Computed values

[LDA] HgBeS2 in I-42d: volume = 18.3 Å³ per atom
[r2SCAN] HfRuSb in F-43m: lattice constant a = 6.284 Å, density = 10.74 g/cm³, mean distance to the nearest neighbour = 2.721 Å, mean distance from Hf to its 4 nearest neighbours = 2.721 Å
[SevenNet-l3i5 (machine-learned potential)] AlMn2Ge in I4mm, uniaxial [110] strain of +2%: lowest optical phonon at the zone centre (negative if imaginary) = 70.95 cm⁻¹
[WC] magnesium monoxide (MgO): calculated smallest direct gap = 4.595 eV [measured: band gap = 7.8 eV]
[PET-OMat-S (machine-learned potential)] LaNa2CsI6 in R3 (remark: without LO-TO splitting): highest zone-center phonon frequency = 141 cm⁻¹
[PET-OMat-S+D3(BJ) (machine-learned potential)] ZnMg3RbPAs2 in Pmm2: shear modulus (Hill average) = 20.86 GPa, Young's modulus (Hill average) = 52.27 GPa, Poisson's ratio (Hill average) = 0.253, longitudinal speed of sound in a polycrystal = 4.193 km/s, transverse speed of sound in a polycrystal = 2.412 km/s, elastic Debye temperature = 278.7 K
[r2SCAN] ZnHg2Mg3Se6 in P3m1: density = 5.241 g/cm³, mean distance to the nearest neighbour = 2.571 Å, lattice constant a = 4.227 Å, lattice constant c = 20.75 Å, mean distance from the Se site to its 4 nearest neighbours = 2.592 Å
[r2SCAN] B4NAs2Bi in I-4: density = 6.725 g/cm³, mean distance to the nearest neighbour = 1.848 Å, lattice constant a = 4.713 Å, lattice constant c = 9.252 Å, mean distance from the B site to its first shell of neighbours = 1.641 Å